Computed values

Calculations on AlB5N3P3 [#187] with rev-vdW-DF2 yield an atomic volume of 12.9 Å3/atom.
With SevenNet-0 (machine-learned potential), we obtain for MnRuPt3Ni3 [#99] (+1% biaxial strain in the (001) plane) (remark: doubtful: it relaxed to a cell whose proportions differ from the given one's by over 8%) an atomic volume of 13.2 Å3/atom.
Calculations on hcp copper (+0.75% biaxial strain in the (10-10) plane) with MEAM (force field) yield an atomic volume of 11.9 Å3/atom. Experiment gives unstrained Cu (Fm-3m) a volume of 11.60 Å³/atom (diffraction).
Calculations on W2AuAl5 [#123] with PBE yield an atomic volume of 15.7 Å3/atom.
With PBEsol, we obtain for GaAl2N3 [Cmc21] (-1.6% biaxial strain in the (001) plane) an atomic volume of 10.5 Å3/atom.
With PET-OMat-S (machine-learned potential), we obtain for Cd2GaTaP4 [#25] an atomic volume of 24.1 Å3/atom.
With PBE, we obtain for Mn3GaN (manganese gallium nitride) [#221] (spins alternating (111) planes) an atomic volume of 11.0 Å3/atom. Experiment gives Mn3GaN (Pm-3m) a volume of 11.85 Å³/atom (diffraction).
Calculations on Sc3AlN4 [Pmmm] (-0.75% biaxial strain in the (100) plane) with r2SCAN yield an atomic volume of 10.6 Å3/atom.